Simulation summary

compound  symmetry  system  expt.  functional  remark  result
S16 Se16 V1 Y15  P1, #1  -  -  r²SCAN  the magnetic order is undecided  net magnetic moment μ 0.04 μ_B/atom
Mn2 O4 Ti1  P4322, #95  -  density = 4.49 g/cm³ (α, slowly cooled)  r2SCAN+U  -  ρ 4.51 g cm⁻³; energy above the convex hull of competing phases 0 meV/atom
Fe1 Ir1 O6 Sr2  P-1, #2  -  -  r²SCAN  -  ρ 7.09 g cm⁻³; energy above the convex hull of competing phases -17 meV/atom; cohesion energy 5.33 eV atom⁻¹; DOS at the Fermi level 0.20 per eV per atom
ordered MoTe0.5Se1.5  P3m1, #156  -  -  r2SCAN+rVV10  -  ρ 7.06 g cm⁻³; energy above the convex hull of competing phases 21 meV/atom; cohesion energy 4.39 eV atom⁻¹
Ag1 Cu4 Zn5  P4/mmm, #123  -  -  r²SCAN  -  ρ 8.76 g cm⁻³; energy above the convex hull of competing phases 15 meV/atom; cohesion energy 2.66 eV atom⁻¹; DOS at the Fermi level 0.25 per eV per atom
Mg1 N3 Ta2 (11-20)  P63/mcm, #193  -  -  r²SCAN  -  r2SCAN-calculated fluorine adsorption energy ΔE_F -2.847 eV
Ni1 O4 Rh2  I41md, #109  -  -  r2SCAN+U  -  ρ 7.08 g cm⁻³; energy above the convex hull of competing phases 50 meV/atom
Cd1 Cu1 Ga1 S3  Cm, #8  Li substituting for Cd  -  a hydrogen-like model (on r2SCAN's band mass)  a hydrogen-like estimate  acceptor level above the VBM 0.07 eV; deepest defect transition level, from the nearer of the VBM and CBM 0.07 eV
O5 Si1 Sr3  P4/ncc, #130  -  -  r²SCAN  -  enthalpy of formation -3.22 eV atom⁻¹
FePd2Se2  Ibam  -  -  r²SCAN  -  compression modulus 94 GPa
Cr5 Se8  C2/m, #12  -  -  optB88-vdW  -  net magnetic moment μ 0.00 μ_B/atom
As1 Ca8 Ge7 O24  P-1, #2  -  -  GGA-PBEsol  -  volume per atom 10.5 A^3/atom
Bi4 Mg1 Te7  P-3m1, #164  -  -  the study of doping limits (r2SCAN+rVV10, against HSE06's band edges)  -  EC − EF at the n-type doping limit 0.30 eV; p-type doping limit above the VBM 0.31 eV
O6 Ru2 Y1  P-31m, #162  -  -  r²SCAN  -  maximum magnetic moment on an individual atom 1.34 μ_B; magnetisation μ0M 0.00 T; energy by which FM order is favored over the best competing order -13 meV per magnetic atom
Nb3 O10 Sr4 (001)  P21/c, #14  -  -  r2SCAN+rVV10  -  surface formation energy 0.94 J/m²
In1 La2 Te1  Cmcm, #63  -  -  r2SCAN+rVV10  -  elastic shear modulus 28 GPa; Young's modulus E 72 GPa
Au1 Li3 S2  Ibam, #72  -  -  HSE  -  calculated min. direct gap 2.74 eV; bandgap calculated with spin–orbit coupling (SOC) 2.55 eV
Ge3 La1 Ni5  Cmcm, #63  -  -  r²SCAN  -  compression modulus 146 GPa
Mg  P-6m2  no spin  -  r²SCAN  -  enthalpy of formation 0.03 eV atom⁻¹
Hf6NiSb2  P-62m  -  -  GGA-PBEsol  -  volume per atom 20.0 A^3/atom
MgZrIn2  I4/mmm  (001) surface  -  r²SCAN  on the ZrIn side of (001), next to Zr  Ea(H2* dissociation, r2SCAN) 0.54 eV; DFT-r2SCAN reaction barrier for H2 dissociation starting from the free molecule and clean surface 0.168 eV; final-state energy for H2 dissociation onto adjacent sites (r2SCAN) -0.29 eV; ETS for H2 dissociation in r2SCAN 0.17 eV
Au1 Rb2 Sb1  Cmcm, #63  -  -  r2SCAN+rVV10  -  elastic shear modulus 7 GPa; Young's modulus E 19 GPa
Dy4 Hg1 Se2  I4/mmm, #139  -  -  r2SCAN+rVV10  -  ρ 9.29 g cm⁻³; energy above the convex hull of competing phases 105 meV/atom; DOS at the Fermi level 0.56 per eV per atom
CaLuIr4  F-43m  -  -  r²SCAN  -  ρ 15.54 g cm⁻³; energy above the convex hull of competing phases 16 meV/atom; cohesion energy 6.52 eV atom⁻¹; DOS at the Fermi level 0.83 per eV per atom
S2 Sn1 (001)  P42/nmc, #137  -  S2 Sn1 (2H polytype, hexagonal layered, P-3m1): electron affinity = 4.16 eV (single crystal, (001) face, 300 K, IPES and XPS secondary electron cut-off), ionisation energy = 6.44 eV (single crystal, (001) face, 300 K, XPS valence band and secondary electron cut-off)  r2SCAN+rVV10  -  E_vac − E_CBM (semilocal DFT) 4.93 eV; ionisation potential from a semi-local functional 6.36 eV
Hf1 Zn1 (210)  Pm-3m, #221  -  -  r²SCAN  -  surface formation energy 2.13 J/m²
Ga1 Hf4 P1  P4/mcc, #124  -  -  r2SCAN+rVV10  -  volume per atom 18.4 A^3/atom
In2Te5  C2/m  -  -  the study of doping limits (r2SCAN+rVV10, against HSE06's band edges)  -  EC − EF at the n-type doping limit 0.03 eV; p-type doping limit above the VBM 0.00 eV
Co4 Ga1 Ge3 (2-1-13)  R3, #146  -  -  RPBE  -  surface formation energy 1.19 J/m²
Ca1 Cu2 Se4 Sn1  I-42m, #121  -  -  HSE  -  calculated min. direct gap 1.39 eV; bandgap calculated with spin–orbit coupling (SOC) 1.35 eV
Li2 Sn1 Te4 Tl2  Fmm2, #42  -  -  r2SCAN+rVV10  -  enthalpy of formation -0.59 eV atom⁻¹
Sr3Ag2  R-3  -  volume = 35.54 Å³/atom (diffraction)  r²SCAN  -  volume per atom 35.8 A^3/atom